According to r2SCAN, body-centered tetragonal In has an atomic volume of 26.3 Å³ per atom. Experimentally, In (I4/mmm) has a volume of 26.14 Å³/atom (diffraction).
According to spin-polarised G₀W₀@HSE06, LiCuMg3Ni3O8 in R-3m (start: HSE06) has a HSE06+G0W0 offset of the lowest empty d level above the conduction band minimum of 0.00 eV.
At the r2SCAN level, VMgN₂ in No. 166 (no spin) shows a crystal density of 4.71 g/cm3, an E_coh of 5.14 eV per atom and an electronic DOS g(E_F) of 0.644 per eV per atom.
According to r2SCAN+U, RuScNi₂O₆(101̄4) in No. 146 (remark: may be polar) has a specific surface energy of 1.51 J/m2.
According to r2SCAN+rVV10, GeV2O7 in Pa-3 has a calculated band gap of 2.81 eV.
At the r2SCAN+U level, NiCd₄O₅ in No. 12 shows a net magnetic moment μ of 0.00 Bohr magnetons per atom.
At the r2SCAN level, NiBi₂SrSe₅ in No. 127 shows a net magnetic moment μ of 0.00 Bohr magnetons per atom.
According to r2SCAN, Pd₁₁Ni₃Sb₂(100) in No. 59 has a specific surface energy of 1.51 J/m2.